Heusler Pd2HfGa by rVV10 → net moment 0.00 μB/atom
Mn3Sn intermetallic in P6_3/mmc by GGA-PBEsol → spin moment of Mn 1.81 μB; vs experiment: ordered moment 2.54 μB (single crystal, for Mn, single-crystal neutron diffraction at 300 K)
Na2CdGe2Se6 in Cc by r²SCANh → volume 27.9 Å³/atom; vs experiment: volume 27.11 Å³/atom (296 K, diffraction)
elemental chromium in Im-3m by GGA-PBEsol → elastic constant C33 540 GPa, elastic constant C44 107 GPa, elastic constant C66 107 GPa; vs experiment: C44 100 GPa (bcc, single crystal, 300 K, adiabatic)
CaV2O6 in C2/m by revPBE (remark: it relaxed far from the starting structure) → electronic permittivity 3.67
Re3B in Cmcm by GGA-PBE → volume 12.5 Å³/atom; vs experiment: volume 12.21 Å³/atom (diffraction)
alpha-dilithium oxide by PET-MAD, Reuss's bound at 300 K, on a structure that the potential relaxed and DFT didn't → bulk modulus 86 GPa; vs experiment: bulk modulus 82 GPa (300 K, from elastic constants by inelastic neutron scattering)
C15 HfV2 in Fd-3m by r²SCAN+rVV10, corrected for spin-orbit coupling → energy of formation 0.03 eV/atom
C15 ZrMo2 in Fd-3m by B3LYP → energy of formation -0.16 eV/atom; vs experiment: formation enthalpy -17.4 kJ/mol (powder, high-temperature direct synthesis calorimetry)
K3SmGa3B12S12I in P6_322 by r²SCAN → volume 21.1 Å³/atom; vs experiment: volume 21.05 Å³/atom (293 K, diffraction)
antifluorite dimagnesium germanide by GGA-PBE (remark: of the electrons alone, at long wavelengths) → refractive index 4.11, birefringence 0.000; vs experiment: refractive index 3.73
rock salt sodium bromide in Fm-3m by PET-MAD (a learned potential that was trained on r²SCAN), at its own relaxed structure and not DFT's → energy of formation -1.81 eV/atom; vs experiment: formation enthalpy -361 kJ/mol (cubic, 298 K)
monazite-type lead(II) chromate by LAK → energy of formation -1.83 eV/atom; vs experiment: formation enthalpy -225.2 kcal/mol (single crystal, 298 K)
filled skutterudite CeFe4P12 in Im-3 by PBE0 → net moment 0.00 μB/atom
YAG (yttrium aluminium garnet) in Ia-3d by HSE06+D3 (remark: the highest of several) → LO phonon at Γ 882 cm⁻¹
dinickel boride in I4/mcm by GGA-PBEsol → lattice constant a 4.922 Å, lattice constant c 4.213 Å; vs experiment: a = 4.99 Å
rock-salt AgBr in Fm-3m by r²SCAN+D3 → longitudinal speed of sound 3.10 km/s, transverse speed of sound 1.28 km/s, Debye temperature 147 K; vs experiment: longitudinal speed of sound 2.9 km/s, Debye temperature 144 K
jeppeite (potassium hexatitanate) in C2/m by LAK → volume 12.9 Å³/atom; vs experiment: volume 12.73 Å³/atom (diffraction)
EuCdGeSe4 in Ama2 by LAK → volume 29.0 Å³/atom
Na2SrGeS4 in R3c by PBE+D3 → computed least direct gap 2.63 eV; vs experiment: band gap 3.8 eV (powder, optical absorption edge)
spinel ZnCr2Se4 by HSE06+D3 (remark: D3 may have made this false) → computed band gap 1.04 eV; vs experiment: band gap 1.28 eV (cubic normal spinel, single crystal, 300 K, optical)
spinel silver orthomolybdate by SCAN → volume 14.2 Å³/atom; vs experiment: volume 14.45 Å³/atom (298 K, diffraction)
hcp holmium by LAK → bulk modulus 46 GPa; vs experiment: bulk modulus 40 GPa (293 K, adiabatic)
PbFeO(BO3) in Pnma by revTPSS → energy of formation -1.64 eV/atom